Computed values

compound  space group  system  theory  remark  result  lab value
Mn5Co3  I4/mmm, #139  -  DFT (PBEsol)  -  density 9.123 g/cm³; mean distance to the nearest neighbour 2.434 Å; lattice constant a 4.868 Å; lattice constant c 6.935 Å; mean distance from the Co site to its 12 nearest neighbours 2.440 Å  -
Al3AsBi2  P3m1, #156  -  DFT (r2SCAN)  -  density 5.504 g/cm³; mean distance to the nearest neighbour 2.603 Å; lattice constant a 4.333 Å; lattice constant c 10.65 Å; mean distance from the Bi site to its 4 nearest neighbours 2.706 Å  -
hexagonal close-packed Zr  -  -  DFT (PBEsol)  -  density 6.770 g/cm³; mean distance to the nearest neighbour 3.148 Å; lattice constant a 3.178 Å; lattice constant c 5.116 Å; mean distance from the Zr site to its 12 nearest neighbours 3.163 Å  density 6506 kg/m³, or 6.506 g/cm³ (hcp), a = 3.23, c = 5.15 Å (hcp, polycrystal, 97.6% purity, textured)
Ti6IrPd  P-6m2  -  DFT (PBE)  -  density 7.486 g/cm³; mean distance to the nearest neighbour 2.738 Å; lattice constant a 5.606 Å; lattice constant c 4.774 Å; mean distance from the Ti site to its 12 nearest neighbours 2.849 Å  -
AgScF4  R-3m, #166  -  DFT (PBE)  -  density 4.625 g/cm³; mean distance to the nearest neighbour 2.177 Å; lattice constant a 3.791 Å; lattice constant c 19.80 Å; mean distance from the Ag site to its 8 nearest neighbours 2.616 Å  -
Ba3Zr3In2N2  P-4m2, #115  -  DFT (PBEsol)  -  density 6.466 g/cm³; mean distance to the nearest neighbour 2.579 Å; lattice constant a 4.870 Å; lattice constant c 10.21 Å; mean distance from the Ba site to its 2 nearest neighbours 2.694 Å  -
GaB3As4  Pmm2, #25  -  DFT (PBEsol)  -  density 5.321 g/cm³; mean distance to the nearest neighbour 2.125 Å; lattice constant a 3.510 Å; lattice constant b 7.106 Å; lattice constant c 5.027 Å; mean distance from the B site to its 4 nearest neighbours 2.109 Å  -
Nb  -  -  DFT (PBE)  -  density 8.523 g/cm³; mean distance to the nearest neighbour 2.865 Å; lattice constant a 3.308 Å; mean distance from the Nb site to its 8 nearest neighbours 2.865 Å  density 8.57 g/cm³ (bc cubic, 293 K), a = 3.301 Å (bcc, 298 K)
InOBr  Fddd, #70  -  DFT (PBE)  -  density 6.176 g/cm³; mean distance to the nearest neighbour 2.358 Å; lattice constant a 8.021 Å; lattice constant b 9.932 Å; lattice constant c 11.38 Å; mean distance from the Br site to its 2 nearest neighbours 2.726 Å  -
ordered Sc0.75Ga0.25N  R-3m, #166  -  DFT (PBE)  -  density 4.900 g/cm³; mean distance to the nearest neighbour 2.219 Å; lattice constant a 3.165 Å; lattice constant c 30.54 Å; mean distance from the Ga site to its 6 nearest neighbours 2.184 Å  -
TaNS  P21/c  -  DFT (r2SCAN)  -  density 9.251 g/cm³; mean distance to the nearest neighbour 2.224 Å; lattice constant a 5.437 Å; lattice constant b 5.585 Å; lattice constant c 5.430 Å; β of the conventional cell 98.72 °  -
A15 Nb3Ga  -  -3% uniaxial strain along [001]  DFT (PBE)  -  density 8.441 g/cm³; mean distance to the nearest neighbour 2.613 Å; shortest distance from Ga to its first shell of neighbours 2.845 Å; longest distance from Ga to its first shell of neighbours 2.907 Å; mean transverse strain 0.957 %  -
AgInCl2  R-3m  -  DFT (PBEsol)  -  density 4.973 g/cm³; mean distance to the nearest neighbour 2.823 Å; lattice constant a 4.031 Å; lattice constant c 20.90 Å; mean distance from the In site to its 6 nearest neighbours 3.108 Å  -
KCoF3  P4/mmm  at 4.5 GPa  DFT (r2SCAN)  -  density 4.108 g/cm³; mean distance to the nearest neighbour 2.147 Å; shortest distance from K to its first shell of neighbours 2.800 Å; longest distance from K to its first shell of neighbours 2.813 Å; change in volume -4.503 %  KCoF3 (perovskite, Pm-3m) at ambient pressure: density 3.82 g/cm³
RuSn2  P42/mnm  -  DFT (PBEsol)  -  density 8.009 g/cm³; mean distance to the nearest neighbour 2.588 Å; lattice constant a 6.549 Å; lattice constant c 3.273 Å; mean distance from the Sn site to its 6 nearest neighbours 3.008 Å  -
NiCd4  I4/mmm, #139  -  DFT (PBEsol)  -  density 7.930 g/cm³; mean distance to the nearest neighbour 2.610 Å; lattice constant a 4.248 Å; lattice constant c 11.80 Å; mean distance from the Cd site to its 8 nearest neighbours 2.892 Å  -
HfZrMo2N4  Cm  -  DFT (PBEsol)  -  density 10.14 g/cm³; mean distance to the nearest neighbour 2.169 Å; lattice constant a 5.957 Å; lattice constant b 11.04 Å; lattice constant c 5.952 Å; β of the conventional cell 120.0 °  -
NiMo  P4/mmm, #123  -  DFT (PBEsol)  -  density 10.11 g/cm³; mean distance to the nearest neighbour 2.600 Å; lattice constant a 2.600 Å; lattice constant c 3.759 Å; mean distance from the Mo site to its 12 nearest neighbours 2.619 Å  -
PtCuTe2  P4/mmm, #123  -  DFT (PBEsol)  -  density 10.37 g/cm³; mean distance to the nearest neighbour 2.739 Å; lattice constant a 3.873 Å; lattice constant c 5.483 Å; mean distance from the Pt site to its 6 nearest neighbours 2.740 Å  -
rock-salt SnTe  Fm-3m  -1% biaxial strain in the (001) plane  DFT (PBEsol)  -  density 6.707 g/cm³; mean distance to the nearest neighbour 3.113 Å; shortest distance from Sn to its first shell of neighbours 3.113 Å; longest distance from Sn to its first shell of neighbours 3.146 Å; strain normal to the (001) plane 0.031 %  unstrained SnTe (NaCl type, Fm-3m): density 6.43 g/cm³
VSeTe  P-3m1, #164  P-3m1 order with 25% unlike pairs  PBE+D3(BJ)  -  density 6.580 g/cm³; mean distance to the nearest neighbour 2.547 Å; lattice constant a 3.414 Å; lattice constant c 25.75 Å  -
MgZnSnSe4  Aem2  -  DFT (PBEsol)  -  density 4.712 g/cm³; mean distance to the nearest neighbour 2.496 Å; lattice constant a 8.162 Å; lattice constant b 8.108 Å; lattice constant c 11.17 Å  -
LiCaAlF6  P-31c, #163  -  DFT (PBE)  -  density 2.862 g/cm³; mean distance to the nearest neighbour 1.910 Å; lattice constant a 5.080 Å; lattice constant c 9.761 Å; mean distance from the Al site to its 6 nearest neighbours 1.836 Å  density 2.99 g/cm³ (trigonal, 300 K), a = 5.007, c = 9.642 Å (diffraction)
L10 NiFe  -  started as Cmmm  DFT (PBEsol)  -  density 8.844 g/cm³; mean distance to the nearest neighbour 2.467 Å; lattice constant a 2.467 Å; lattice constant c 3.534 Å; shortest distance from Ni to another atom 2.467 Å  a = 2.533, c = 3.582 Å (diffraction); NiFe (tetrataenite, P4/mmm): density 8.28 g/cm³
NaNdO2  I41/amd, #141  -  DFT (PBE)  not the ground state; doubtful: the run may have ended in a false, metastable or unconverged electronic or spin state  density 5.333 g/cm³; mean distance to the nearest neighbour 2.380 Å; lattice constant a 4.771 Å; lattice constant c 10.90 Å; mean distance from the Nd site to its 6 nearest neighbours 2.398 Å  a = 4.741, c = 10.862 Å (tetragonal α-LiFeO2 structure)
ZrPd3Si3Ge  Pm, #6  -  DFT (PBEsol)  -  density 7.636 g/cm³; mean distance to the nearest neighbour 2.500 Å; lattice constant a 5.622 Å; lattice constant b 3.888 Å; lattice constant c 5.769 Å; β of the conventional cell 101.9 °  -
Ni3Au3Sn2  R-3m, #166  -  DFT (PBEsol)  -  density 13.17 g/cm³; mean distance to the nearest neighbour 2.582 Å; lattice constant a 4.311 Å; lattice constant c 23.61 Å; mean distance from the Ni site to its first shell of neighbours 2.699 Å  -
Ge2SiC  R3m  at 12 GPa  DFT (PBE)  -  density 5.419 g/cm³; mean distance to the nearest neighbour 2.036 Å; shortest distance from Ge to its first shell of neighbours 2.065 Å; longest distance from Ge to its first shell of neighbours 2.895 Å; change in volume -12.69 %  -
TiPtAl2  Fm-3m, #225  -1% uniaxial strain along [110]  DFT (PBE)  -  density 8.132 g/cm³; mean distance to the nearest neighbour 2.690 Å; shortest distance from Al to its first shell of neighbours 2.689 Å; longest distance from Al to its first shell of neighbours 2.712 Å; mean transverse strain 0.344 %  -
K6OBr4  R-3c, #167  -  DFT (r2SCAN)  -  density 2.652 g/cm³; mean distance to the nearest neighbour 2.859 Å; lattice constant a 12.51 Å; lattice constant c 15.82 Å; mean distance from the K site to its first shell of neighbours 2.583 Å  -
Ga3Al3Bi2N4  Cm, #8  -  DFT (PBEsol)  -  density 6.817 g/cm³; mean distance to the nearest neighbour 2.085 Å; lattice constant a 6.049 Å; lattice constant b 11.24 Å; lattice constant c 5.474 Å; β of the conventional cell 90.13 °  -
InScS3  P63/mmc, #194  -  DFT (PBEsol)  -  density 3.745 g/cm³; mean distance to the nearest neighbour 2.524 Å; lattice constant a 4.112 Å; lattice constant c 15.50 Å; mean distance from the S site to its first shell of neighbours 2.591 Å  -